When Zn₂InGaO₅ in P6₃/mmc, #194 is calculated with r2SCAN, the shear modulus is 57 GPa and the Young's modulus is 154 GPa.

We ran r2SCAN+rVV10 on Cs₂SnTe₂Se in C2/m, #12 and found that its shear modulus is 5 GPa and its Young's modulus is 14 GPa.

We ran r2SCAN+U on FeIrO₄ in Cmmm, #65 and found that its shear modulus is 98 GPa and its Young's modulus is 257 GPa.

We ran r2SCAN on TiVB2 in Amm2 and found that its shear modulus is 215 GPa and its Young's modulus is 500 GPa.

When Ba4GaO in P21/m is calculated with r2SCAN, the shear modulus is 8 GPa and the Young's modulus is 21 GPa.

We ran r2SCAN on Au2GeP2 in C2/m and found that its shear modulus is 21 GPa and its Young's modulus is 60 GPa.

When MoNi₈ in I4/mmm, #139 is calculated with PBEsol, the shear modulus is 100 GPa and the Young's modulus is 264 GPa.

We ran r2SCAN on Fe₅Co₄ in I4/mmm, #139 and found that its shear modulus is 110 GPa and its Young's modulus is 280 GPa.

We ran r2SCAN+rVV10 on MgInAlS4 in P3m1 and found that its shear modulus is 21 GPa and its Young's modulus is 53 GPa.

When orthorhombic trichromium dicarbide is calculated with r2SCAN, the shear modulus is 166 GPa and the Young's modulus is 401 GPa. In experiments on Cr3C2 (Pnma), the shear modulus is 182 GPa (polycrystal, ultrasonic interferometry) and the Young's modulus is 373 GPa (orthorhombic, ceramic).

When ZnZr₆N₄ in Cmcm, #63 is calculated with r2SCAN, the shear modulus is 109 GPa and the Young's modulus is 275 GPa.

When C36 MgNi₂ is calculated with r2SCAN+rVV10, the shear modulus is 70 GPa and the Young's modulus is 180 GPa.

We ran r2SCAN on PrRu2SiC in Cmcm and found that its shear modulus is 82 GPa and its Young's modulus is 215 GPa.

We ran r2SCAN on TaZn₂Al in P4/mmm, #123 and found that its shear modulus is 95 GPa and its Young's modulus is 234 GPa.

We ran r2SCAN on Nd3N2 in P-3m1 and found that its shear modulus is 24 GPa and its Young's modulus is 66 GPa.

We ran r2SCAN on Fe₃Co₃Si₂ in R3m, #160 and found that its shear modulus is 126 GPa and its Young's modulus is 321 GPa.